Computed values

Bi3O7Ta (space group C2221, No. 20) was studied in HSE06 with spin-orbit coupling where it matters, over all directions, where its conduction-band effective mass equals 1.64 mₑ.
Within the study of a defect in HSE06 (on r2SCAN+rVV10's structures), a Nb-for-Zr substitution (NbZr) in CsI9Zr2 (space group P2/c, No. 13) is found to have a dopant donor ionisation energy from the conduction-band edge calculated with HSE06 of 1.64 eV, a HSE06 defect acceptor level above the VBM of 2.17 eV and a min(ET − EV, EC − ET) for the deepest defect level in HSE06 of 0.89 eV.
A native Ag interstitial (Ag_i) in AgInMg2Se4 (space group Cm, No. 8) was studied in a hydrogen-like model (on r2SCAN+rVV10's band mass) (remark: a hydrogen-like estimate), where its donor level below the CBM equals 0.03 eV and its min(ET − EV, EC − ET) for the deepest defect level equals 0.03 eV.
Within r2SCAN+rVV10, Na2SeO3 (space group P-3) is found to have a magnetic moment of 0.00 μB/atom.
a Cd3Pd(1 0 1) slab (space group I4/mmm, No. 139) was studied in DFT-r2SCAN (remark: perhaps lowered by a distortion), where its surface energy σ equals 0.89 J m⁻².
Within r2SCAN+rVV10, MgNaSb (space group P4/nmm, No. 129) is found to have an enthalpy of formation of -0.64 eV atom⁻¹.
an AgAl24Ti7(1 1 1) slab (space group P4/mmm, No. 123) was studied in DFT-r2SCAN, where its surface energy σ equals 1.46 J m⁻².
Within DFT-r2SCAN, an A15 IrNb3(1 0 0) slab is found to have a surface energy σ of 2.76 J m⁻².
a Bi8Lu7O32Rh(0 0 1) slab (space group C2, No. 5) was studied in DFT-r2SCAN, where its surface energy σ equals 1.02 J m⁻².
antifluorite Rb2Se (space group Fm-3m) was studied in r2SCAN+rVV10, where its crystallographic density Dx equals 3.27 g/cm^3 and its E_coh equals 2.72 eV atom⁻¹. In the lab, it shows a density of 3.22 g/cm³ and a cohesive energy of 2.78 eV per atom (heats of formation).
dolomite C2CaMgO6 (space group R-3, No. 148) was studied in DFT-r2SCAN, where its bulk modulus equals 99 GPa. Measurements on it find a bulk modulus of 94.9 GPa (dolomite, ordered, single crystal, ultrasonic).
MnO6Pb2W (space group Fm-3m, No. 225) was studied in r2SCAN+U, where its largest local moment equals 4.19 μB, its saturation magnetic polarisation Js equals 0.00 T and its min(E_non-FM) − EFM equals -10 meV per magnetic atom.
InO4W (space group P-3m1, No. 164) was studied in DFT-r2SCAN, where its enthalpy of formation equals -2.01 eV atom⁻¹.
GaSi31Ti16 (space group C2, No. 5) was studied in DFT-r2SCAN, where its V/N equals 14.0 Å3/atom.
Within r2SCAN+U, a CrVO4-type O4PV(0 1 0) slab (space group Cmcm, No. 63) is found to have a surface energy σ of 0.95 J m⁻².
BrTi (space group Fm-3m, No. 225) (nonmagnetic calculation) was studied in DFT-r2SCAN, where its crystallographic density Dx equals 5.65 g/cm^3, its E_coh equals 2.88 eV atom⁻¹ and its DOS at EF equals 1.515 per eV per atom.
Within DFT-r2SCAN, N8SiTi7 (space group Fm-3m, No. 225) is found to have a V/N of 9.3 Å3/atom.
Within DFT-r2SCAN, Fe7NbSe16 (space group R-3) is found to have an E_coh of 3.57 eV atom⁻¹.
Rb2AgIn7 (space group P4mm) was studied in DFT-r2SCAN, where its bulk modulus equals 31 GPa.
BiO5SrV (space group Pbca, No. 61) was studied in r2SCAN+U, where its enthalpy of formation equals -2.48 eV atom⁻¹.
Within r2SCAN+rVV10, Bi5Fe2O12 (space group C2/m, No. 12) is found to have an enthalpy of formation of -1.33 eV atom⁻¹.
Within DFT-r2SCAN, Ba2In (space group Pnma, No. 62) is found to have a bulk modulus of 14 GPa.
Within DFT-r2SCAN, Ag2PdY (space group I4/mmm, No. 139) is found to have an enthalpy of formation of -0.48 eV atom⁻¹.
a GeMgZn(1 1 1) slab (space group P4/nmm, No. 129) was studied in DFT-r2SCAN, where its adsorption energy of the undissociated CH4 molecule with the r²SCAN meta-GGA equals -0.07 eV.
Ta2Mo (space group I4/mmm) was studied in DFT-r2SCAN, where its r²SCAN ΔE_ads(F) equals -1.925 eV.
Within DFT-r2SCAN, a B2Ni3Zn(1 1 -3) slab (space group C2/m, No. 12) (nonmagnetic calculation) is found to have a surface energy σ of 1.85 J m⁻².
Within DFT-HSE06, La4Ga2O9 (space group P21/c) is found to have a minimum direct CB1–CB2 splitting near the CBM (HSE06, up to 5 eV) of 0.83 eV.
Within DFT-PBEsol, CaGa2 (space group P63/mmc, No. 194) is found to have a crystallographic density Dx of 4.87 g/cm^3, an energy relative to competing phases of -33 meV per atom and a DOS at EF of 0.13 per eV per atom.
Within r2SCAN+rVV10, OTi3Zn (space group Pm-3m, No. 221) is found to have an enthalpy of formation of -1.26 eV atom⁻¹.
Be at an interstitial site (Be_i) in corundum-type Mg4Nb2O9 was studied in r2SCAN, against HSE06's band edges, where its donor level below the CBM equals 0.90 eV and its min(ET − EV, EC − ET) for the deepest defect level equals 0.90 eV.
Mn5Ge (space group P-1) was studied in DFT-r2SCAN, where its magnetic moment equals 0.00 μB/atom.
Hg8Mg8PbSe32Zn15 (space group P-4, No. 81) was studied in HSEsol, where its enthalpy of formation equals -0.82 eV atom⁻¹.